We ran DFT-PBEsol on a neutral W-on-Nb antisite in Nb3WC4 [Pm-3m] (32-atom cell) and found that its average displacement of first-nearest-neighbor atoms away from the defect site is -0.022 angstrom and its greatest distance moved by any host atom is 0.026 angstrom.

We ran HSE06@PBE on a (010) slab of ordered Hf0.5Zr0.5O2 [Pmmn, No. 59] (film thickness 3.6 Å) and found that its valence band maximum below the vacuum level is 7.4 eV.

When Al4CuRu [I422, No. 97] is calculated with PET-OMat-S (machine-learned potential), the ΔHf is -0.3 eV per atom.

We ran PBE+D3(BJ) on a (001) slab of theta-Al2O3 [C2/m, No. 12] (film thickness 10.9 Å) (remark: doubtful: it includes the strain energy of another functional's geometry) and found that its specific surface energy is 1.9 J/m². In experiments on Al2O3 (phase not stated), the mean surface energy is 0.905 J/m² (face).

When a substitutional gallium impurity at the lead site (GaPb) in Bi2Pb2Te5 [P-3m1, No. 164] (25% Ga doping) is calculated with r2SCAN+rVV10, the computed E_LUMO − E_HOMO is 0.000 eV.

When the (100) surface of ZrTiO4 [I-4m2] (7.8 Å film) is calculated with DFT-PBE, the computed direct gap Eg,dir is 3.171 eV. Measurements on bulk ZrTiO4 (alloy, Pbcn) find a band gap of 3.65 eV (diffuse reflectance at room temperature).

When ordered Ge0.5Si0.5O2 [Cmmm, No. 65] is calculated with HSE06@PBE, the computed band-gap energy is 5.2 eV.

We ran HSE03 on a (11-20) slab of Ge2SSe2Sn [P3m1, No. 156] (film thickness 4.0 Å) and found that its computed direct gap Eg,dir is 1.806 eV.

We ran PBE0@PBE on a (11-20) slab of ordered Ba0.5Ca0.5F2 [R-3m, No. 166] (film thickness 10.3 Å) and found that its computed band-gap energy is 8.1 eV.

We ran SCAN on B2 LaZn and found that its electronic DOS in a window of about ±0.4 eV centered on the Fermi energy is 0.925 states/eV per atom.

We ran DFT-PBEsol on KB3H3 [Fm-3m] and found that its static k value is 5.

We ran DFT (LDA) on a (100) slab of CaH4Mg [P21/m, No. 11] (film thickness 17.3 Å) and found that its specific surface energy is 1.1 J/m².

We ran DFT-PBE on the (010) surface of NbMoAs2 [P21/m] (3.5 Å film) and found that its work function φ is 4.7 eV.

We ran HSEsol on a substitutional boron impurity at the germanium site (BGe) (site 3 of 4) in ordered GeS0.25Se0.75 [Pm, No. 6] (sublattice concentration 1/16) (remark: doubtful) and found that its computed largest Eg near the Fermi energy is 0.598 eV. In the lab, GeS0.25Se0.75 (alloy, Pnma) shows a band gap of 1.27 eV (nanostructure, diffuse reflectance).

When a neutral silicon vacancy (VSi) (site 5 of 7) in CGe6Si7 [P1, No. 1] (28 atoms per supercell, pure elements as reference) is calculated with DFT-PBEsol (remark: doubtful: it includes the strain energy of another functional's geometry), the ΔEf is 2.4 eV.

We ran DFT-r2SCAN on a sheet of PbBrI [R3m] (2 layers) (remark: doubtful) and found that its E_vac − E_CBM is 4.1 eV.